## WCrO6 [P4/n]
LDA results
mean atomic volume: 11.8 Å³/atom

## HgIn2Se4 [C2]
PBEsol results
mean atomic volume: 28.3 Å³/atom
lab value: HgIn2Se4 (I-4): volume = 28.00 Å³/atom (diffraction)

## ordered Na0.5Li0.5NbO3 [R3]
RPBE results
remark: doubtful: this method may have relaxed the cell to another structure than the given one
mean atomic volume: 13.5 Å³/atom

## cubic LaAlO3 [Pm-3m]
PBEsol results
mean atomic volume: 10.8 Å³/atom
lab value: volume = 11.08 Å³/atom (diffraction)

## GaFe3O6 [R3]
PET-OMat-S (machine-learned potential) results
mean atomic volume: 10.5 Å³/atom

## cubic strontium fluoride
PBEsol results
mean atomic volume: 15.9 Å³/atom
lab value: volume = 16.26 Å³/atom (diffraction)

## body-centered cubic niobium
PBE results
mean atomic volume: 18.0 Å³/atom
lab value: volume = 18.56 Å³/atom (diffraction)

## SnGeSb2Te5 [Cm]
PBE results
mean atomic volume: 33.5 Å³/atom

## WSiC2 [P63mc]
PBE results
mean atomic volume: 11.8 Å³/atom

## Hf2TiS6 [C2/m]
PBE+D3(BJ) results
mean atomic volume: 20.4 Å³/atom

## HfO2 [Pbca]
PET-OMAD-S (machine-learned potential) results
mean atomic volume: 11.4 Å³/atom
lab value: volume = 11.04 Å³/atom (diffraction)

## ordered Zn0.5Cd0.5Te [P-4m2]
LDA results
mean atomic volume: 29.8 Å³/atom

## LaSbTe [P4/nmm]
PBE results
mean atomic volume: 31.4 Å³/atom

## Cu2MnPtS4 [Fmm2]
MACE-MPA-0 (machine-learned potential) results
remark: doubtful: it relaxed to a cell whose proportions differ from the given one's by over 8%
mean atomic volume: 18.6 Å³/atom

## ordered In0.25Ga0.75P0.25As0.75 [Pm]
PET-OMat-S (machine-learned potential) results
mean atomic volume: 24.5 Å³/atom

## Pb4Sn2Sb2O13 [Imm2]
PBEsol results
mean atomic volume: 14.2 Å³/atom

## Pd2PtCo3O6 [C2/m]
PET-OMAD-S (machine-learned potential) results
mean atomic volume: 10.1 Å³/atom

## W2TeCrO12 [Pm]
PBE results
mean atomic volume: 13.7 Å³/atom

## rock-salt SnSe [Fm-3m]
PBEsol results
mean atomic volume: 26.2 Å³/atom
lab value: volume = 27.27 Å³/atom (diffraction)

## Al3AsP2 [Cmc21]
GFN1-xTB (tight binding) results
mean atomic volume: 21.4 Å³/atom

## ordered CsI0.75Br0.25 [Im-3m]
PBE results
mean atomic volume: 49.0 Å³/atom

## ordered HgS0.5Se0.5 [P3m1]
PET-MAD-S 1.6 (machine-learned potential) results
mean atomic volume: 28.0 Å³/atom

## Nb2O5 (niobium pentoxide) [Pmmn]
MACE-MPA-0+D3(BJ) (machine-learned potential) results
mean atomic volume: 14.5 Å³/atom
lab value: Nb2O5 (C2/c): volume = 11.91 Å³/atom (diffraction)

## ordered InSb0.25P0.75 [P-43m]
PET-OMAD-S (machine-learned potential) results
mean atomic volume: 27.5 Å³/atom